Computed values

H2Ti6O13 in C2/m, neutral Ti vacancy (site 3 of 3), 42-atom cell; HSE06 (remark: doubtful: two programs disagree under PBEsol); calculated widest gap near the Fermi level 2.194 eV; calculated gap between filled and empty levels 2.194 eV; net spin moment of the cell 2 μB; largest spin moment on one atom 0.757 μB
RhSbSe4, point defect As_Se (next to 1 Rh and 2 Sb) in a sheet, 1 in 24; HISS; calculated widest gap near the Fermi level 0.601 eV; largest spin moment on one atom 0.143 μB
KZnP, (11-20) film, about 10 Å thick (on the ordered crystal's own axes), with Rb for the outermost K; HSE06; calculated band gap 1.80 eV
Mg3BN3 in P63/mmc, Pd substituting for Mg (3-fold site), 1 in 24; r²SCAN+rVV10; net spin moment of the cell 2 μB; largest spin moment on one atom 0.869 μB
TaRu3Co2Al4 in Amm2, (010) surface, 4.2 Å film; PET-OMat-S (machine-learned potential); surface energy 2.20 J/m2
Al3PAs2 in I-4m2, (100) surface, 7.9 Å film; LDA; ionization potential 5.64 eV
Cu2CdSiS4 in Pmn21, point defect Ti_Cd, 1 in 4; DD-r²SCANH; calculated widest gap near the Fermi level 2.053 eV; calculated gap between filled and empty levels 2.053 eV; net spin moment of the cell 2 μB; largest spin moment on one atom 1.581 μB [experiment: undoped Cu2CdSiS4 (wurtz-stannite, Pmn21): band gap 2.45 eV (300 K, indirect)]
Rh2CuGe in Fm-3m, neutral point defect Cu_Ge, 32-atom cell, from the pure elements; HSE06 (remark: doubtful: it includes the strain energy of another functional's geometry); formation energy 2.27 eV
(1 0 0)-oriented Rb2AgVSe4 surface in Fddd, 5.9 Å film; PBEsol; ionization potential 3.87 eV
(1 1 0)-oriented La3Pt2Cu4 surface in C2/m, 7.9 Å film; HSE06; density of states within about 0.2 eV of the Fermi level 0.398 states/eV per atom
Cs2UO2Cl4 (dicesium uranyl tetrachloride) in C2/m, neutral point defect V_O, 36-atom cell; PBEsol; net spin moment of the cell 2 μB; largest spin moment on one atom 1.076 μB
Zr2MnRh, film with its surfaces parallel to the (110) planes, about 11 Å thick, with Ti for the outermost Mn; EV93; calculated band gap 0.00 eV
LiSr2CuO4 in P4/mmm; PBE0-1/3; calculated widest gap near the Fermi level 3.284 eV; calculated gap between filled and empty levels 3.284 eV
Hf2Zr5NbN8 in P2/m, neutral point defect Zr_Hf, 32-atom cell, from the pure elements; r2SCAN; formation energy -0.11 eV
Ca3NTe in Pm-3m, neutral N interstitial, 40-atom cell; HSEsol; density of states within about 0.4 eV of the Fermi level 0.231 states/eV per atom
Pd2AgSn in Fm-3m, point defect Ni_Pd, 12.5% Ni; PBEsol; density of states within about 0.4 eV of the Fermi level 0.426 states/eV per atom
PdTe (palladium monotelluride) in R-3m, point defect As_Te, 1 in 14; LDA; density of states within about 0.4 eV of the Fermi level 0.509 states/eV per atom
Ba4Mg3 in Cmmm; LDA; density of states within about 0.4 eV of the Fermi level 1.223 states/eV per atom
P, Te substituting for P in a sheet, 1 in 48; PBEsol; substitution energy 1.23 eV
(0 0 1)-oriented RbSb surface in P212121, 19.1 Å film; r²SCAN+rVV10; electron affinity 1.34 eV
Ir4Co in R-3m; PET-OMat-S (machine-learned potential); lowest optical phonon at the zone centre (negative if imaginary) 68.31 cm⁻¹
(1 1 0)-oriented Sc4ZrPd5 surface in P4/mmm, 9.1 Å film; mTASK; work function 2.95 eV
Sc3HfSn2C2 in P3m1; HISS; density of states within about 0.4 eV of the Fermi level 0.265 states/eV per atom
Sr2ZnAsBi in P21/m, neutral point defect Ar_i, 30-atom cell; HSE06; calculated widest gap near the Fermi level 0.797 eV; calculated gap between filled and empty levels 0.797 eV
Zr2TiGeO8 in C222, neutral point defect V_Zr, 48-atom cell; r²SCAN+D3(BJ); net spin moment of the cell 4 μB; largest spin moment on one atom 0.549 μB
(1 1 0)-oriented Fe3CoNi surface in P4mm, 3.5 Å film; PBEsol; magnetic moment 2.23 μB/atom
ScTe in Cmcm; r2SCAN; volume 25.5 Å³/atom [experiment: ScTe (P63/mmc): volume 24.71 Å³/atom (293 K, diffraction)]
(10-10)-oriented AuRhO2 surface in P63/mmc, 13.3 Å film; MACE-MPA-0 (machine-learned potential); surface energy 0.79 J/m2
(1 1 0)-oriented MoFe2Pt3 surface in P4/mmm, 5.7 Å film; PBEsol; work function 5.01 eV
PdAu2In in I-4m2; r2SCAN; density of states within about 0.4 eV of the Fermi level 0.336 states/eV per atom
(1 0 0)-oriented ordered Sn0.8Ge0.2Te surface in I4, 14.7 Å film; PET-OMat-S (machine-learned potential); surface energy 0.20 J/m2
SrLaAg2Ge2 in P-3m1; PBEsol; density of states within about 0.4 eV of the Fermi level 0.635 states/eV per atom